First-principles data

Compound & Space group & Case & Theory & E$_{vac}$ − E$_{CBM}$ [eV] & observed \\
\hline
GeS (germanium monosulfide) & P4/nmm & (1 0 0) surface plane, terminated by half a plane of GeS, with GeS beneath, from the bulk band edges & HSE06 & 3.5 & GeS (Pnma): electron affinity 4.11 eV (photoemission ionisation energy minus band gap) \\
Ca$_{2}$SiO$_{5}$H$_{2}$ & Pbca & (0 1 0) surface plane, CaO$_{2}$-terminated, with CaO beneath, from the bulk band edges & HSE06 & 0.5 & - \\